Calculated properties

Within PBEsol, AlIn3Sc2N6 (space group C2/m, #12) is found to have a hole effective mass (harmonic mean over directions) of 0.543 m₀, a Hill-averaged shear modulus GH of 115.0 GPa, an isotropic Young's modulus in the Voigt–Reuss–Hill (VRH) scheme of 289.3 GPa, a ν_VRH of 0.258 and an aggregate compressional wave velocity VP of 7.312 km/s.
Within vdW-DF-C09, a Nb atom occupying a Mo lattice site (Nb_Mo) (next to 6 Se) in MoSeTe (space group P-6m2, #187) (substitution level 1/8) (remark: doubtful: it includes the strain energy of another functional's geometry) is found to have a substitution energy E_sub of -1.0 eV.
A neutral F interstitial in PbAl2S4 (space group Cccm) (28-atom cell) was studied in PBEsol (remark: doubtful), where its total spin moment per cell equals 0.003 Bohr magnetons and its maximum atom-resolved spin moment equals 0.001 Bohr magnetons.
A neutral Hf-on-Pt antisite defect (Hf_Pt) in a sheet of PtZrHfS6 (36 atoms per supercell, pure elements as reference) was studied in PET-MAD-S 1.6 (machine-learned potential), where its E_f equals -4.8 eV.
Within CHGNet 0.3.0 (machine-learned potential), a (100) slab of TaNaO3 (space group Cmcm, #63) (3.6 Å slab) is found to have a surface energy of 0.4 J/m².
CdZnSSe (space group P3m1) was studied in PBE, where its calculated largest Eg near the Fermi energy equals 0.709 eV and its calculated highest occupied to lowest unoccupied eigenvalue gap equals 0.709 eV. Experimentally, Cd0.5Zn0.5S0.5Se0.5 (wurtzite, P63mc) has a band gap of 2.45 eV (film, 300 K, optical transmission).
A P atom occupying a S lattice site (P_S) in cubic CdS (space group F-43m, #216) (substitution level 1/16) was studied in PBEsol (remark: doubtful), where its substitution energy E_sub equals 2.5 eV.
InAlAsBi (space group R3m, #160) was studied in PET-OMAD-S (machine-learned potential), where its C44 equals 18.28 GPa, its ν_VRH equals 0.305, its aggregate compressional wave velocity VP equals 3.554 km/s, its shear sound speed (polycrystalline) equals 1.880 km/s and its Debye temperature derived from elastic moduli equals 201.5 K.
A (110) slab of ZnBeO2 (space group I-42d, #122) (7.5 Å slab) was studied in PBEsol, where its mean distance to the closest neighbouring atom equals 1.677 angstrom, its vertical distance between the film's topmost and bottommost nuclei equals 6.359 angstrom and its shortest interatomic distance equals 1.531 angstrom.
TaNb2W3C5 (space group Cm) was studied in PBEsol, where its mean separation ⟨d⟩ between niobium and its 5 closest neighbors equals 2.206 angstrom and its mean separation ⟨d⟩ between tantalum and its 5 closest neighbors equals 2.165 angstrom.
Within PBE+D3(BJ), Bi2Te2S (space group R-3m, #166) (remark: doubtful: the gap is so narrow that the bands may be crossed or inverted) is found to have a calculated bandgap energy of 0.1 eV. When it is measured, the band gap is 0.22 eV (polycrystal, from the Seebeck coefficient against temperature).
The (11-20) surface of TiMoC (space group P3m1) (7.5 Å film) was studied in PBE, where its mean distance to the closest neighbouring atom equals 2.056 angstrom, its vertical distance between the film's topmost and bottommost nuclei equals 5.978 angstrom and its shortest interatomic distance equals 1.990 angstrom.
A Hg atom occupying an Al lattice site (Hg_Al) in ordered Sc0.5Al0.5N (space group R-3m, #166) (substitution level 1/8) was studied in r2SCAN+rVV10 (remark: doubtful: it includes the strain energy of another functional's geometry), where its substitution energy E_sub equals 8.0 eV.
SiGe7 (space group R3) was studied in r2SCAN, where its E_form equals 0.2 eV/atom.
Within PBE, AlIn2P2Sb (space group P3m1, #156) is found to have a near-Fermi-level density of states (DOS, window half-width ≈ 0.4 eV) of 0.075 states/eV per atom.
Within PBE+D3(BJ), Sb substituting for Te (site 4 of 4) in WTe2 (space group Pmn21) (6.25% Sb) is found to have a near-Fermi-level density of states (DOS, window half-width ≈ 0.4 eV) of 0.291 states/eV per atom.